DFT results

We ran PBEsol on GaMn₅CrGe (Amm2) (+3.6% shear strain between [001] and [010]) (remark: doubtful) and found that its magnetization M is 0.8 μB per atom.
When RhCo3 (Pm-3m) is calculated with r2SCAN, the magnetization M is 1.7 μB per atom.
We ran PBEsol on L11 NiCu (R-3m) (+2% biaxial strain in the (0001) plane) (remark: doubtful) and found that its magnetization M is 0.0 μB per atom.
We ran PBEsol on CdMnTe2 (Cmmm) (+2% biaxial strain in the (100) plane) and found that its magnetization M is 0.0 μB per atom.
We ran PBEsol+U on CoLi₆O₄ (P4₂/nmc) and found that its magnetization M is 0.3 μB per atom.
When MnRbTe₂ (I-4m2) is calculated with LDA, the magnetization M is 1.0 μB per atom.
When a freestanding sheet of VSeTe (-0.5% biaxial strain in its plane) is calculated with PBEsol, the magnetization M is 0.3 μB per atom.
We ran WC on Co3Pd (P-6m2) and found that its magnetization M is 1.4 μB per atom.
When VO₂(R) is calculated with BLYP, the magnetization M is 0.3 μB per atom.
When Ba₂Mn₂Sb₃Bi (I4mm) is calculated with PBE, the magnetization M is 0.0 μB per atom.
When Ni₃As₄O₆F₆ (I-43m) is calculated with PBE+U, the magnetization M is 0.1 μB per atom.
When GdTaO4 (P2/c) is calculated with PBEsol, the magnetization M is 1.2 μB per atom. As measured, GdTaO4 (C2/c) has a saturation moment per atom of 1.147 μB (powder, saturating magnetisation at 2 K and 9 T).
When Sr4CaMn5O15 (P2/m) is calculated with r2SCAN, the magnetization M is 0.1 μB per atom.
When TbN (Fm-3m) (+1.6% uniaxial strain along [111]) is calculated with PBEsol, the magnetization M is 3.0 μB per atom. When unstrained TbN (Fm-3m) is measured, the saturation moment per atom is 4.25 μB (low-temperature saturation moment).
We ran PBE on Sr2FeO3Cl (P4/nmm) (spins ferromagnetic) and found that its magnetization M is 0.6 μB per atom.
When ReWS₂Se₂ (P-6m2) (at 2 GPa) is calculated with LDA, the magnetization M is 0.0 μB per atom.